monoclinic C7H4Br2O (P21/m) by HSE06+D3(BJ) → volume 12.9 Å³/atom; vs experiment: volume = 12.96 Å³/atom (123 K, diffraction)
HfFeSi (P4/nmm) by HSE06 → calculated band-gap energy 0.00 eV
Cr2Ni2AgAu3 (Fmmm) by PBEsol+DMFT → calculated band-gap energy 0.00 eV
hexagonal MgZrTe2 (P63/mmc) by HSE06 → volume 24.9 Å³/atom
monoclinic dibromogermane (C2/m), cell parameters taken from GeH2Cl2 by r2SCANh+SOC → calculated band-gap energy 3.24 eV
monoclinic ferric oxychloride (P2/c) by B1WC (remark: doubtful) → calculated band-gap energy 2.23 eV; vs experiment: FeOCl (Pmmn): band gap = 1.9 eV
orthorhombic CsNpAgS3 (Cmcm), ε_biax = +2.4% in the (001) plane by PBEsol → calculated band-gap energy 0.00 eV
rhombohedral Be2BO3H (R-3c) by LDA → calculated direct band gap 5.880 eV
tetragonal BaCuTe2 (P4/nmm), ε_biax = -0.5% in the (001) plane by r2SCAN → εzz (z normal to the (001) plane) 0.285 %
orthorhombic IrPTe (Pmn21) by r2SCAN → E_form -0.55 eV per atom
tetragonal Ti4Mn (I4/m) by PET-OMat-S (machine-learned potential) → elastic tensor component C44 37.76 GPa, Hill-averaged Poisson ratio 0.350, polycrystalline longitudinal sound velocity 5.820 km/s, transverse acoustic velocity vT in polycrystalline form 2.796 km/s, Debye temperature ΘD from the average sound velocity 374.0 K
Zn2GaAl (C2/m), -2.4% biaxial strain in the (001) plane by PET-MAD-S 1.6 (machine-learned potential) → strain energy per atom 6.165 meV atom⁻¹, average of the two in-plane principal stresses (tension taken as positive) -2.536 GPa